First-principles data

TaVNb2O10 in Cm by DFT (r2SCAN) => calculated E_g 1.36 eV
CsRbCl2 in P4/mmm by HSE06@PBE => calculated minimum direct band gap 6.179 eV
tetragonal WSi2, neutral W vacancy (V_{W}), +1% biaxial (001) strain, 27-atom supercell, W-rich conditions by DFT (PBE) => formation energy E_f 3.25 eV
ordered Mg0.5Zn0.5Te in P3m1 by HSE06@PBE => calculated minimum direct band gap 2.177 eV
TaGe2 in P6222 by PET-MAD-S 1.6 (machine-learned potential) => V/N 15.9 Å3/atom; vs experiment: volume 15.79 Å³/atom (diffraction)
BaPSe3 in P21/c, (010) surface, 8.1 Å film by MACE-MPA-0+D3(BJ) (machine-learned potential) => surface energy per unit area 0.54 J/m2
Sc2AlB5N8 in Cm by PET-OMat-S (machine-learned potential) => V/N 9.0 Å3/atom
kyawthuite (BiSbO4), neutral Sb on the Bi site (Sb_{Bi}), vs. pure elements, 36 atoms/cell by PBE+D3 (remark: doubtful: it includes the strain energy of another functional's geometry) => formation energy E_f -0.04 eV